Simulation summary

DFT-PBEsol run on Cs₂ThI₆, (111) surface slab, about 14 Å thick (on the ordered crystal's own axes) finished: lattice constant a = 8.409 Å, average nearest-neighbor distance = 3.260 Å, separation of the outermost nuclei along the surface normal = 10.36 Å
r2SCAN+rVV10 run on AgCrTe2 in R-3m, (11-20) surface, 3.9 Å film finished: magnetic moment = 0.75 μB per atom
WC run on RbMnCl3 in P4/mbm (remark: not the ground state) finished: magnetic moment = 1.00 μB per atom
DFT-PBEsol run on tetragonal CaPd₄Sn₂ in I4/mcm, No. 140, Cu_Pd, 1 in 16 finished: average DOS within approximately ±0.4 eV of the Fermi level = 0.400 states/eV per atom
DFT (r2SCAN) run on trigonal In₂PSb in P3m1, No. 156, S_P, 1 in 9 finished: energy of substitution = -0.17 eV
DFT-PBEsol run on orthorhombic Ir₂Si(001) surface in Pnma, No. 62, 7.6 Å film finished: average DOS within approximately ±0.2 eV of the Fermi level = 0.664 states/eV per atom
hybrid DFT (HSE06) run on monoclinic In₅Ga₂AsSb₆ in Cm, No. 8 finished: calculated HOMO-LUMO energy gap ΔE_HL = 0.022 eV
DFT (r2SCAN) run on orthorhombic BaScAuS₃ in Cmcm, No. 63 finished: lowest optical phonon frequency at Γ (imaginary shown as negative) = -45.23 cm^-1
AM05 run on orthorhombic Ag₅Al in Cmmm, No. 65 finished: average DOS within approximately ±0.4 eV of the Fermi level = 0.298 states/eV per atom
DFT (r2SCAN) run on rhombohedral LiNi₂IO₆ in R3, No. 146, I_Li (q = 0), 40-atom cell (remark: doubtful) finished: total magnetic moment per cell = 1.997 μB
DFT (r2SCAN) run on trigonal BaW₂O₆ in P-31m, No. 162 finished: formation energy = -2.43 eV/atom
HISS run on Sr2Cd11C13N26 in P-1, close pair (remark: doubtful: it includes the strain energy of another functional's geometry) finished: E_int of the pair (< 0 for attraction) = 0.018 eV
DFT (r2SCAN) run on tetragonal Na₂TlPS₄ in I-42m, No. 121, P_Na (q = 0), 32-atom cell finished: average nearest-neighbor outward relaxation at the defect site = -0.197 Å, maximum change in position of a host atom = 0.954 Å
DFT-PBEsol run on L12 AuCu₃ in Pm-3m, No. 221, Ag_Cu, 1 in 24 finished: energy of substitution = 0.31 eV
SevenNet-0 (machine-learned potential) run on Mn2Ga2Si in P-3m1, (0001) surface, 10.0 Å film finished: γ_surf = 1.24 J/m^2
HSE06+D3(BJ) run on trigonal InGaSeTe in P3m1, No. 156, Oᵢ (q = 0), 36-atom cell, from the pure elements (remark: doubtful: it includes the strain energy of another functional's geometry) finished: formation enthalpy = -1.91 eV
hybrid DFT (HSE06) run on monoclinic K₂Li₂HfSe₄(010) surface in C2/m, No. 12, 4.0 Å film finished: ionization potential = 5.31 eV
DFT (r2SCAN) run on orthorhombic Mn₂Fe₂Co(010) surface in Fmmm, No. 69, 3.9 Å film (remark: doubtful) finished: γ_surf = 1.97 J/m^2
hybrid DFT (HSE06) run on orthorhombic Cd₂HgS₃(010) surface in Cmc2₁, No. 36, 7.2 Å film finished: γ_surf = 0.28 J/m^2
PET-MAD-S 1.6 (machine-learned potential) run on monoclinic Nb₄Au in C2/m, No. 12 finished: shear modulus (VRH average) = 43.49 GPa, aggregate Young's modulus Y (VRH) = 119.1 GPa, Poisson's ratio from the Hill-averaged bulk and shear moduli = 0.369, polycrystalline longitudinal sound velocity = 4.471 km/s, isotropic aggregate V_S = 2.036 km/s, θ_D from the mean sound velocity = 260.7 K
SOGGA run on monoclinic Ga₂AlP₃ in Cm, No. 8, V_Ga (q = 0) (site 4 of 4), 36-atom cell, from the pure elements (remark: doubtful: it includes the strain energy of another functional's geometry) finished: formation enthalpy = 4.66 eV
hybrid DFT (HSE06) run on trigonal Pb₂SnSTe₂ in P3m1, No. 156 finished: cell volume per atom = 31.1 Å^3/atom
hybrid DFT (HSE06) run on LiH₂N, Ni_Li in a sheet, 12.5% Ni (remark: doubtful: the cells may differ in a second way, such as a distortion that only some of them made, so their differences needn't come from the stated change) finished: calculated largest energy gap near the Fermi level = 2.694 eV, calculated HOMO-LUMO energy gap ΔE_HL = 2.694 eV
r2SCAN+D4 run on chalcopyrite silver aluminum selenide, P_Se, 1 in 16 finished: total magnetic moment per cell = 1 μB, highest spin magnetic moment among all atomic sites = 0.300 μB
WC run on RbAuI4O12 in C2, neutral O interstitial, 36-atom cell finished: calculated largest energy gap near the Fermi level = 1.137 eV, calculated HOMO-LUMO energy gap ΔE_HL = 1.137 eV [lab value: undoped RbAuI4O12 (C2): band gap = 2.5 eV]
HSE12s run on tetragonal Ta₂WAl in P4/mmm, No. 123, V_Al (q = 0), 32-atom cell finished: average DOS within approximately ±0.4 eV of the Fermi level = 0.491 states/eV per atom
hybrid DFT (HSE06) run on Ag2Zn2AlGaTe6 in P1 finished: conduction-band effective mass = 0.13 mₑ
r2SCAN+rVV10 run on 3R beta-CuCNS in R3m, B substituting for C, 1 in 13 (remark: doubtful) finished: total magnetic moment per cell = 0.500 μB, highest spin magnetic moment among all atomic sites = 0.093 μB
vdW-DF-cx run on Pt4GaSi in P4/mmm, neutral Si-on-Pt antisite, 24-atom cell, from the pure elements (remark: doubtful: it includes the strain energy of another functional's geometry) finished: formation enthalpy = 1.89 eV
DFT (r2SCAN) run on BiO2 in C2/c, (110) surface, 5.9 Å film finished: γ_surf = 1.06 J/m^2
vdW-DF3-opt1 run on orthorhombic Ag₂TeS(110) surface in Cmc2₁, No. 36, 12.2 Å film finished: average DOS within approximately ±0.2 eV of the Fermi level = 0.153 states/eV per atom
DFT (r2SCAN) run on ZrTiN in C2/m finished: average DOS within approximately ±0.2 eV of the Fermi level = 0.759 states/eV per atom